Computed values

* hafnium zirconium nitride HfZr2N4 (Cmcm, orthorhombic): r²SCAN+rVV10 mass per unit volume 8.19 g cm⁻³, cohesive energy E_c 7.25 eV/atom
* titanium vanadium oxide TiVO4 (C222_1, orthorhombic): r²SCAN+U+rVV10 mean atomic volume 11.2 Å³ per atom
* calcium palladium germanide Ca2Pd4Ge3 (Cmce, orthorhombic), neutral Ca vacancy defect: r2SCAN meta-GGA net moment change per monovacancy (ΔM_vac) 0.00 μB
* Nb48Si15As (P1, triclinic), (100) surface plane: r2SCAN meta-GGA γ_surf 2.50 J/m²
* perovskite barium tin oxide: HSE06 hybrid DFT theoretical smallest valence-to-conduction band separation at the same k-point 3.05 eV, mass per unit volume 7.21 g cm⁻³, energy above the convex hull of competing phases -27 meV/atom [lab value: smallest direct gap 3.5 eV (cubic perovskite, approximate), density 7.24 g/cm³ (cubic, 298 K)]
* Mn-Fe-Ga compound Mn4Fe2Ga3 (I4/mmm, tetragonal), elements: metals: r2SCAN meta-GGA ΔE for the lowest-energy site swap of two unlike atoms 0.05 eV
* HfSe5 (Cmcm): HSE06 hybrid DFT mean atomic volume 28.8 Å³ per atom
* titanium gold antimonide Ti6AuSb (Pm-3, cubic), (111) surface plane: r2SCAN meta-GGA γ_surf 1.92 J/m²
* Cu-Cd-In compound Cu2Cd2In (P-3m1, trigonal), (10-11) surface plane: r2SCAN meta-GGA γ_surf 0.88 J/m²
* Zr-Rh-Ga compound Zr6Rh7Ga16 (Fm-3m, cubic): r2SCAN meta-GGA net spin moment 0.00 μB per atom
* Y-Tc-Al compound Y2TcAl3 (P6_3/mmc, hexagonal): r2SCAN meta-GGA E_form -0.56 eV/atom
* manganese zirconium oxide MnZr15O32 (P1, triclinic): r2SCAN meta-GGA E_form -3.59 eV/atom
* calcium iron oxide CaFe3O5 (Cmcm, orthorhombic), ion: Li, by: interstitial, directions: 1: r²SCAN (on a learned potential's structures, which DFT didn't relax again where its forces were small, with any size correction from that potential's own relaxations) interstitial Li migration barrier along the lowest-energy path 1.951 eV
* In10SnS14 (Pm): G0W0 with the Bethe-Salpeter equation (from r²SCAN) (remark: estimated for the indirect exciton, with the direct one at 1.87 eV) theoretical optical band gap (G0W0-BSE) 1.65 eV
* Mg-In compound Mg13In3 (Amm2, orthorhombic), (111) surface plane: r2SCAN meta-GGA γ_surf 0.63 J/m²
* Ge3P4 (P-43m, cubic): HSE06 hybrid DFT theoretical smallest valence-to-conduction band separation at the same k-point 0.77 eV
* B2C18O4F12 (P2_1/c, monoclinic), C self-interstitial: the study of a defect (r²SCAN+rVV10, against HSE06's band edges) formation energy of the defect with the Fermi level at mid-gap, under growth conditions that favour it 2.90 eV, interstitial E_f at E_F = E_g/2 (elemental chemical potential) 2.90 eV
* scandium tungsten oxide Sc6WO12 (R-3, rhombohedral): G0W0 with the Bethe-Salpeter equation (from r²SCAN) lowest direct exciton energy (G0W0+BSE) 4.03 eV, theoretical exciton binding energy included in the optical gap 1.22 eV
* BaSn2O3 (C2/c): HSE06 hybrid DFT theoretical band gap E_g 1.73 eV
* calcium niobium oxide CaNbO4 (P2_1/c, monoclinic): HSE06 hybrid DFT theoretical smallest valence-to-conduction band separation at the same k-point 4.32 eV, mass per unit volume 4.44 g cm⁻³, energy above the convex hull of competing phases 93 meV/atom
* scandium titanium oxide Sc2TiO5 (Cmcm, orthorhombic): HSE06 hybrid DFT theoretical smallest valence-to-conduction band separation at the same k-point 5.03 eV
* rubidium silver lutetium fluoride Rb2AgLuF6 (I4/m, tetragonal): r2SCAN meta-GGA E_form -3.18 eV/atom
* titanium bismuth telluride Ti3BiTe (P4/nmm, tetragonal): r2SCAN meta-GGA mean atomic volume 24.7 Å³ per atom
* D03 Fe3Co (Fm-3m, cubic): r2SCAN meta-GGA mass per unit volume 8.22 g cm⁻³, energy above the convex hull of competing phases 17 meV/atom, cohesive energy E_c 4.79 eV/atom, D(E_F) 0.32 per eV per atom
* GdVO4 (I41/amd): r2SCAN meta-GGA mean atomic volume 13.8 Å³ per atom [lab value: volume 13.63 Å³/atom (diffraction)]
* GeSe3 (P21/m): optB86b-vdW E_form -0.08 eV/atom
* calcium titanium oxide CaTi2O5 (Pmmn, orthorhombic): r²SCANh theoretical smallest valence-to-conduction band separation at the same k-point 4.52 eV, mass per unit volume 3.51 g cm⁻³, energy above the convex hull of competing phases 24 meV/atom
* ZrMnAs (Pnma): r²SCAN+rVV10 mean atomic volume 16.4 Å³ per atom
* stannous hydrogen phosphate (P2_1/c, monoclinic), (001) surface plane: r²SCAN+rVV10 γ_surf 0.39 J/m²
* Sn6SiO8 (F-43m): DD-r²SCANH with spin-orbit coupling theoretical band gap E_g 2.80 eV
* Sc-Pd-Ga compound ScPd6Ga (Cmmm, orthorhombic): r2SCAN meta-GGA mass per unit volume 10.29 g cm⁻³, energy above the convex hull of competing phases 21 meV/atom, cohesive energy E_c 4.60 eV/atom, D(E_F) 0.46 per eV per atom
* calcium zirconium vanadium oxide CaZrV2O8 (C2/c, monoclinic): HSE06 hybrid DFT theoretical band gap E_g 4.24 eV